Crystal & Space group & System & experiment & Theory & Remark & Result \\
\hline
AgCoCl$_3$ & Cmc2$_1$, orthorhombic & - & - & r²SCAN+D3(BJ) & - & hole effective mass (harmonic mean over directions) 2.189 m0; largest local magnetic moment (spin contribution) 2.570 μ_B \\
CH$_3$GeNO & Pnma, orthorhombic & - & - & r²SCAN+D3(BJ) & - & hole effective mass (harmonic mean over directions) 2.605 m0 \\
MgZnC & P4$_2$22, tetragonal & - & - & DFT (r2SCAN) & - & hole effective mass (harmonic mean over directions) 0.211 m0; median photon energy hν for optical transitions 4.550 eV; ΔE relative to the F-43m configuration 87.00 meV per atom \\
AlGa$_2$N$_2$P & Imm2, orthorhombic & - & - & DFT (r2SCAN) & - & hole effective mass (harmonic mean over directions) 0.440 m0 \\
ScY$_2$GaN$_4$ & Cmmm, orthorhombic & - & - & DFT (PBEsol) & - & hole effective mass (harmonic mean over directions) 0.294 m0 \\
Zn$_3$Se$_2$Te & I-4m2, tetragonal & - & - & WC+SOC & - & hole effective mass (harmonic mean over directions) 0.138 m0 \\
YbAsO4 & I41/amd & +1.5% uniaxial strain along [001] & - & hybrid DFT (HSE06) & doubtful & hole effective mass (harmonic mean over directions) 2.693 m0 \\
PbGeBr$_4$ & C2/m, monoclinic & - & - & r²SCAN+rVV10 & - & hole effective mass (harmonic mean over directions) 1.107 m0; E − E(C2) 10.22 meV per atom \\
InAl$_3$Te$_4$ & P6$_3$mc, hexagonal & - & - & PBEsol+D3(BJ) & - & hole effective mass (harmonic mean over directions) 0.270 m0 \\
Cs4RbLiO2Se & P4/mmm & - & - & DFT (r2SCAN) & doubtful & hole effective mass (harmonic mean over directions) 1.667 m0 \\
CsAs$_4$N$_3$O$_6$ & P6/mmm, hexagonal & +1.8% shear strain between [1-100] and [11-20] & - & hybrid DFT (HSE06) & doubtful & hole effective mass (harmonic mean over directions) 2.201 m0 \\
CaSrSTe & R3m, rhombohedral & - & - & MS1 & - & hole effective mass (harmonic mean over directions) 0.474 m0 \\
C$_{16}$H$_{16}$N$_2$S$_4$ & P-1, triclinic & at 2 GPa & - & optB88-vdW & doubtful & hole effective mass (harmonic mean over directions) 4.314 m0 \\
RbRhS$_2$ & R3m, rhombohedral & - & - & DFT (r2SCAN) & - & hole effective mass (harmonic mean over directions) 1.305 m0; G$_H$ 37.75 GPa; E$_{Hill}$ 96.12 GPa; single-crystal elastic constant C11 136.8 GPa; single-crystal elastic constant C12 51.71 GPa \\
CdNiO$_2$ & Pmmm, orthorhombic & - & - & hybrid DFT (HSE06) & doubtful & hole effective mass (harmonic mean over directions) 0.651 m0 \\
BaAs$_3$ & P2$_1$/c, monoclinic & on the lattice of BaP3 & - & DFT (PBEsol) & - & hole effective mass (harmonic mean over directions) 0.596 m0; median photon energy hν for optical transitions 2.328 eV \\
Mg3Cd2ZnTe6 & P3m1 & - & - & MGGAC & - & hole effective mass (harmonic mean over directions) 0.499 m0 \\
Cd$_2$Hg$_2$ZnTe$_5$ & I-4m2, tetragonal & - & - & DFT (r2SCAN) & - & hole effective mass (harmonic mean over directions) 0.112 m0 \\
orthorhombic GeS & Pnma & +3.6% shear strain between [010] and [001] & unstrained GeS (orthorhombic layered, Pnma): hole mass = 1.59 m_e (along b, 77 K, ARPES) & r²SCAN+rVV10 & - & hole effective mass (harmonic mean over directions) 1.028 m0; median photon energy hν for optical transitions 4.397 eV; elastic strain energy 3.631 meV per atom; shear stress component 1.537 GPa \\
GeBiSbTe4 & Cm & - & - & rev-vdW-DF2 & doubtful: the gap is so narrow that the bands may be inverted & hole effective mass (harmonic mean over directions) 0.217 m0 \\
CdTiN$_2$ & Pna2$_1$, orthorhombic & on the lattice of ZnTiN2 & - & SG4 & - & hole effective mass (harmonic mean over directions) 1.298 m0 \\
HfZr$_2$S$_3$Se$_3$ & R3, rhombohedral & -0.5% uniaxial strain along [11-20] & - & rev-vdW-DF2 & - & hole effective mass (harmonic mean over directions) 0.289 m0; elastic strain energy 0.240 meV per atom; σ (uniaxial, tension positive) -0.583 GPa \\
pseudowollastonite-type strontium metasilicate & - & -1.5% biaxial strain in the (010) plane, other dimensions held & - & DFT (PBEsol) & - & hole effective mass (harmonic mean over directions) 3.916 m0; elastic strain energy 4.704 meV per atom; mean in-plane normal stress in the tension-positive convention -3.154 GPa \\
GeBr$_3$ & R-3, rhombohedral & on the lattice of GeI3 & - & r²SCAN+D3(BJ) & doubtful & hole effective mass (harmonic mean over directions) 2.296 m0 \\